DFT results

compound  space group  case  method  remark  average volume per atom [Å³/atom]  expt.
cubic KYSn₂O₆  Fm3̄m  -  DFT-PBEsol  -  13.0  -
monoclinic ZrNb₇  P2/m  -0.75% biaxial strain in the (100) plane  GFN1-xTB (tight binding)  doubtful: the cell isn't fully relaxed  20.6  -
tetragonal NiCu₂Zn  P4/mmm  -  PET-OMat-S (machine-learned potential)  -  11.9  volume 12.01 Å³/atom (diffraction)
monoclinic NiCu₅  C2/m  -  SevenNet-0 (machine-learned potential)  -  11.5  -
wurtzite BAs  P6₃mc  -1% biaxial strain in the (0001) plane  GFN1-xTB (tight binding)  -  12.8  unstrained BAs (F-43m): volume 13.63 Å³/atom (diffraction)
rhombohedral BaPtZnGa  R3m  -  DFT-PBEsol  -  24.0  -
Ge2Sn3O10  Cmmm  -  DFT-r2SCAN  -  10.9  -
orthorhombic PdPt₂Ni  Pmmm  -3.6% uniaxial strain along [010]  PET-OMat-S (machine-learned potential)  -  14.3  -
hexagonal Ge₃Si  P6̄m2  -3% uniaxial strain along [0001]  DFT-PBEsol  -  21.7  -
rhombohedral Hf₄C₃N  R3̄m  -  DFT-PBE  -  12.3  -
trigonal Pd₂AgSn₂  P3m1  -  DFT-r2SCAN  -  19.4  -
monoclinic IrPt₂PdSi₄  Pm  +1% biaxial strain in the (001) plane  DFT-r2SCAN  -  15.0  -
tetragonal Sn₂STe  P4/mmm  -  revTPSS  -  28.3  -
tetragonal Sr₂PbTi₃O₉  P4/mmm  +0.5% biaxial strain in the (001) plane  DFT-r2SCAN  -  12.1  -
w-BN  -  -1.6% biaxial strain in the (11-20) plane  DFT-PBE  -  5.8  unstrained BN (F-43m): volume 5.91 Å³/atom (diffraction)
tetragonal Ba₈Sb₄OH₂  I4/mmm  -  MACE-MPA-0 (machine-learned potential)  -  35.1  -